* double perovskite NaLa2TaO6, -2.4% biaxial strain in the (010) plane, other dimensions held: r²SCAN lowest optical phonon at the zone centre (negative if imaginary) 69.20 cm⁻¹, mean electronic relative permittivity 4.261, long-wavelength refractive index (mean over directions) 2.064
* ZrNi2Si2 (I4/mmm, no. 139), -1.5% biaxial strain in the (110) plane: GAM (remark: without LO-TO splitting) highest zone-center phonon 593 cm-1
* PtNiCu2Al4 (Pmmm, no. 47): r²SCAN resistivity at 300 K 9.4 μΩ cm
* CdPbGePAs (P1, no. 1): PET-OMAD-S (machine-learned potential) highest zone-centre vibration of the computed cell 310.1 cm⁻¹
* YPdAg4 (F-43m, no. 216): HSE formation energy -0.26 eV/atom
* wurtzite CdS (P63mc), +2% uniaxial strain along [0001], other dimensions held: GGA-PBEsol (remark: doubtful) static dielectric constant 9.9 [observed: unstrained CdS (P63mc): static permittivity 9.53 (compressional-mode transducer orientation)]
* Ba2LuPO6 (Fm-3m, no. 225): r²SCAN static dielectric constant 20.2
* Ti2AuAgAl2 (P-6m2, no. 187): r²SCAN formation energy -0.35 eV/atom
* Co2TiSi2 (I4/mmm, no. 139), on the lattice of Co2HfSi2: r²SCAN resistivity at 300 K 22.2 μΩ cm
* In5Zn (Cmmm, no. 65): BEEF-vdW density of states within about 0.2 eV of the Fermi level 0.495 states/eV per atom
* HfSTe (P-3m1): r²SCAN+rVV10+SOC density of states within about 0.2 eV of the Fermi level 0.260 states/eV per atom
* CsKTe (F-43m, no. 216): GGA-PBEsol formation energy -0.98 eV/atom
* ordered Mg0.75Cd0.25S0.75Se0.25 (Cm, no. 8): PET-OMAD-S (machine-learned potential) volume 23.9 Å³/atom
* ordered In0.4Al0.6N (R3m, no. 160), +2% biaxial strain in the (0001) plane: r²SCAN+D3(BJ) volume 12.7 Å³/atom
* WRuNi2 (I4/mmm): GGA-PBEsol volume 12.4 Å³/atom
* Li6S2Se (I4/mmm, no. 139), +1.5% biaxial strain in the (001) plane: optB88-vdW energy relative to the unstrained cell 1.777 meV/atom, mean in-plane stress, positive in tension 1.282 GPa
* PbNb2O6 (lead niobate) (C2/m, no. 12): HSE volume 14.8 Å³/atom [observed: PbNb2O6 (R3m): volume 13.62 Å³/atom (diffraction)]
* Al3PSb2 (I-4m2, no. 119), -4.5% biaxial strain in the (001) plane, other dimensions held: TASK computed band gap 1.41 eV
* AgInTe2O8 (C2/m, no. 12): PET-MAD-S 1.6 (machine-learned potential) (remark: doubtful: it relaxed to a cell whose proportions differ from the given one's by over 8%) lowest optical phonon at the zone centre (negative if imaginary) 57.27 cm⁻¹
* Sr2CdBi2 (Cmc2_1, no. 36): SOGGA11 formation energy -0.83 eV/atom
* Re2MoS5Te (Cm, no. 8): r²SCAN+D3(BJ) volume 19.2 Å³/atom
* TiMo3S5Te3 (P3m1): GAM density of states within about 0.4 eV of the Fermi level 0.327 states/eV per atom
* ZrV2C2 (Immm, no. 71), on the lattice of ZrTa2C2: GGA-PBEsol electron-phonon coupling constant λ 0.247, electrons' mean free path at 300 K 7.180 nm
* TiVInC (P-6m2): BLYP formation energy -0.52 eV/atom
* WZnAl2 (I-4m2, no. 119), at 10 GPa: rMS-RPBEl volume 13.8 Å³/atom
* ordered Hg0.25Mg0.75S0.75Se0.25 (R3m, no. 160): GGA-PBEsol (remark: doubtful) mean electronic relative permittivity 5.538, long-wavelength refractive index (mean over directions) 2.353
* Ge3Se (Cmcm, no. 63): GGA-PBEsol volume 19.9 Å³/atom
* Ta2NbSb (Ama2, no. 40): SevenNet-0 (machine-learned potential) lowest optical phonon at the zone centre (negative if imaginary) 101.4 cm⁻¹
* HP-clinoenstatite magnesium metasilicate, at 8 GPa: HSE (remark: without LO-TO splitting) highest zone-center phonon 1116 cm-1 [observed: MgSiO3 (R-3) at ambient pressure: highest zone-centre phonon 802 cm⁻¹ (powder, 293 K, Raman spectroscopy)]
* Sc4Te3 (R-3m, no. 166): HSE computed band gap 0.00 eV
* Ca3N2 (tricalcium dinitride) (P-3m1, no. 164): r²SCAN+D3(BJ) computed smallest direct gap 2.579 eV [observed: Ca3N2 (α, anti-bixbyite, Ia-3): band gap 1.55 eV]
* HfZn2Sb (I-4m2, no. 119): HSE (remark: doubtful: it includes the strain energy of another functional's geometry) formation energy -0.26 eV/atom